{"formula": "Pt1 Sc2 Tc1", "sg": "P4/mmm", "xc": "DFT (r2SCAN)", "remark": "the magnetic order is undecided", "highest magnetic moment on any atom [μB]": 0.32, "saturation magnetization [T]": 0.05, "magnitude of the spin polarization at the Fermi level [%]": 25, "energy change from FM to the most stable non-FM ordering [meV per magnetic atom]": 3}
{"formula": "La2MnPtO6", "sg": "R-3", "xc": "DFT (r2SCAN)", "highest magnetic moment on any atom [μB]": 3.84, "saturation magnetization [T]": 0.00, "energy change from FM to the most stable non-FM ordering [meV per magnetic atom]": -59}
{"formula": "Ge1 Ni2 Sr6 Zn1", "sg": "Pmm2", "xc": "DFT (r2SCAN)", "highest magnetic moment on any atom [μB]": 0.04, "saturation magnetization [T]": 0.01, "magnitude of the spin polarization at the Fermi level [%]": 1}
{"formula": "Ca1 Co2 Y2", "sg": "R-3m", "xc": "DFT (r2SCAN)", "highest magnetic moment on any atom [μB]": 1.59, "saturation magnetization [T]": 0.00, "magnitude of the spin polarization at the Fermi level [%]": 0.0, "energy change from FM to the most stable non-FM ordering [meV per magnetic atom]": -31}
{"formula": "Li7 Mo2 Ni1 O10", "sg": "P-1", "xc": "DFT (r2SCAN)", "remark": "the magnetic order is undecided", "highest magnetic moment on any atom [μB]": 1.58, "saturation magnetization [T]": 0.07, "magnitude of the spin polarization at the Fermi level [%]": 100, "energy change from FM to the most stable non-FM ordering [meV per magnetic atom]": 2}
{"formula": "Bi2 Mg1 Mn2", "sg": "P-3m1", "xc": "r2SCAN+rVV10", "highest magnetic moment on any atom [μB]": 4.30, "saturation magnetization [T]": 0.00, "energy change from FM to the most stable non-FM ordering [meV per magnetic atom]": -198}
{"formula": "Ba1 Bi1 Pt1", "sg": "P63/mmc", "xc": "DFT (r2SCAN)", "remark": "the magnetic order is undecided", "highest magnetic moment on any atom [μB]": 0.09, "saturation magnetization [T]": 0.03, "magnitude of the spin polarization at the Fermi level [%]": 46, "energy change from FM to the most stable non-FM ordering [meV per magnetic atom]": 3}
{"formula": "C1 Cd1 Sc3", "sg": "Pm-3m", "xc": "DFT (r2SCAN)", "highest magnetic moment on any atom [μB]": 0.11, "saturation magnetization [T]": 0.10, "magnitude of the spin polarization at the Fermi level [%]": 50, "energy change from FM to the most stable non-FM ordering [meV per magnetic atom]": 10}
{"formula": "Co1 Li2 P2", "sg": "P-4m2", "xc": "DFT (r2SCAN)", "remark": "the magnetic order is undecided", "highest magnetic moment on any atom [μB]": 0.37, "saturation magnetization [T]": 0.09, "magnitude of the spin polarization at the Fermi level [%]": 2, "energy change from FM to the most stable non-FM ordering [meV per magnetic atom]": 0.1}
{"formula": "F6 Fe1 Li2 Tl1", "sg": "R-3", "xc": "r2SCAN+U", "highest magnetic moment on any atom [μB]": 4.10, "saturation magnetization [T]": 0.00, "energy change from FM to the most stable non-FM ordering [meV per magnetic atom]": -1}
{"formula": "In1 Pt1 Rh2", "sg": "I4/mmm", "xc": "DFT (r2SCAN)", "highest magnetic moment on any atom [μB]": 0.32, "saturation magnetization [T]": 0.16, "magnitude of the spin polarization at the Fermi level [%]": 26, "energy change from FM to the most stable non-FM ordering [meV per magnetic atom]": 4}
{"formula": "LiSr2Fe2N3", "sg": "C2/c", "xc": "DFT (r2SCAN)", "highest magnetic moment on any atom [μB]": 2.44, "saturation magnetization [T]": 0.00, "energy change from FM to the most stable non-FM ordering [meV per magnetic atom]": -423}
{"formula": "K1 Nb2 S4", "sg": "P-6m2", "xc": "r2SCAN+rVV10", "highest magnetic moment on any atom [μB]": 0.13, "magnitude of the spin polarization at the Fermi level [%]": 41}
{"formula": "Ni1 S6 V3", "sg": "P-1", "xc": "DFT (r2SCAN)", "highest magnetic moment on any atom [μB]": 1.49, "saturation magnetization [T]": 0.21, "magnitude of the spin polarization at the Fermi level [%]": 100}
{"formula": "B2 Rh3 Sc1", "sg": "P6/mmm", "xc": "r2SCAN+rVV10", "remark": "the magnetic order is undecided", "highest magnetic moment on any atom [μB]": 0.23, "saturation magnetization [T]": 0.00, "magnitude of the spin polarization at the Fermi level [%]": 0.0, "energy change from FM to the most stable non-FM ordering [meV per magnetic atom]": -1}
{"formula": "tantalum(IV) telluride", "sg": "R3m", "xc": "r2SCAN+rVV10", "highest magnetic moment on any atom [μB]": 0.46, "saturation magnetization [T]": 0.00, "energy change from FM to the most stable non-FM ordering [meV per magnetic atom]": -13.4}
{"formula": "ordered MnSe0.75S0.25", "sg": "Pm-3m", "xc": "r2SCAN+rVV10", "highest magnetic moment on any atom [μB]": 4.35, "saturation magnetization [T]": 0.00, "energy change from FM to the most stable non-FM ordering [meV per magnetic atom]": -103}
{"formula": "Hg3 Li2 Ti1", "sg": "P4/mmm", "xc": "DFT (r2SCAN)", "remark": "the magnetic order is undecided", "highest magnetic moment on any atom [μB]": 1.04, "saturation magnetization [T]": 0.14, "magnitude of the spin polarization at the Fermi level [%]": 3, "energy change from FM to the most stable non-FM ordering [meV per magnetic atom]": 3.1}
{"formula": "Ba1 Bi1 Ra1", "sg": "P4/nmm", "xc": "r2SCAN+rVV10", "highest magnetic moment on any atom [μB]": 0.24, "saturation magnetization [T]": 0.00, "energy change from FM to the most stable non-FM ordering [meV per magnetic atom]": -12}
{"formula": "H6 Li1 Ru1 Zr1", "sg": "F-43m", "xc": "DFT (r2SCAN)", "highest magnetic moment on any atom [μB]": 0.22, "saturation magnetization [T]": 0.08, "magnitude of the spin polarization at the Fermi level [%]": 51, "energy change from FM to the most stable non-FM ordering [meV per magnetic atom]": 11}
{"formula": "Ba1 Co1 P2", "sg": "Cmcm", "xc": "DFT (r2SCAN)", "highest magnetic moment on any atom [μB]": 1.14, "saturation magnetization [T]": 0.00, "magnitude of the spin polarization at the Fermi level [%]": 0.0, "energy change from FM to the most stable non-FM ordering [meV per magnetic atom]": -19}
{"formula": "Ca2Mn4As3P", "sg": "P4mm", "xc": "r2SCAN+rVV10", "highest magnetic moment on any atom [μB]": 3.76, "saturation magnetization [T]": 0.00, "energy change from FM to the most stable non-FM ordering [meV per magnetic atom]": -371}
{"formula": "Co1 Cu1 Zr2", "sg": "Fm-3m", "xc": "DFT (r2SCAN)", "highest magnetic moment on any atom [μB]": 1.57, "saturation magnetization [T]": 0.06, "magnitude of the spin polarization at the Fermi level [%]": 18, "energy change from FM to the most stable non-FM ordering [meV per magnetic atom]": 47}
{"formula": "lutetium monotelluride", "sg": "P-6m2", "xc": "DFT (r2SCAN)", "highest magnetic moment on any atom [μB]": 0.29, "saturation magnetization [T]": 0.17, "magnitude of the spin polarization at the Fermi level [%]": 32, "energy change from FM to the most stable non-FM ordering [meV per magnetic atom]": 11.9}
{"formula": "As1 Cs1 Ga1", "sg": "P-6m2", "xc": "DFT (r2SCAN)", "highest magnetic moment on any atom [μB]": 0.14, "saturation magnetization [T]": 0.08, "magnitude of the spin polarization at the Fermi level [%]": 41}
{"formula": "LiVO2", "sg": "I41/amd", "xc": "r2SCAN+U", "highest magnetic moment on any atom [μB]": 1.51, "saturation magnetization [T]": 0.00}
{"formula": "Ba1 Ni2", "sg": "P21/m", "xc": "DFT (r2SCAN)", "highest magnetic moment on any atom [μB]": 0.50, "saturation magnetization [T]": 0.15, "magnitude of the spin polarization at the Fermi level [%]": 15, "energy change from FM to the most stable non-FM ordering [meV per magnetic atom]": 6}
{"formula": "MnSb2O6", "sg": "P-31m", "experimental value": "saturation moment per atom = 0.5444 μB (powder, in a saturating field, 2.4 K, pulsed-field magnetisation up to 25 T); MnSb2O6 (P321): ordered moment = 4.12 μB (for Mn, 6 K, neutron powder diffraction)", "xc": "r2SCAN+U", "highest magnetic moment on any atom [μB]": 4.37, "saturation magnetization [T]": 0.00, "energy change from FM to the most stable non-FM ordering [meV per magnetic atom]": -4}
{"formula": "Fe1 Ir6 Sc1", "sg": "Fm-3m", "xc": "DFT (r2SCAN)", "highest magnetic moment on any atom [μB]": 3.25, "saturation magnetization [T]": 0.00, "magnitude of the spin polarization at the Fermi level [%]": 0.0, "energy change from FM to the most stable non-FM ordering [meV per magnetic atom]": -86}
{"formula": "Mn2 Rh4 Sb1 Sn1", "sg": "R-3m", "xc": "DFT (r2SCAN)", "highest magnetic moment on any atom [μB]": 4.04, "saturation magnetization [T]": 1.02, "magnitude of the spin polarization at the Fermi level [%]": 22, "energy change from FM to the most stable non-FM ordering [meV per magnetic atom]": 30}
{"formula": "Ba1 Fe2 O5 Tb1", "sg": "Pmma", "xc": "DFT (r2SCAN)", "remark": "4f moments left out", "highest magnetic moment on any atom [μB]": 3.59, "saturation magnetization [T]": 0.00, "energy change from FM to the most stable non-FM ordering [meV per magnetic atom]": -168}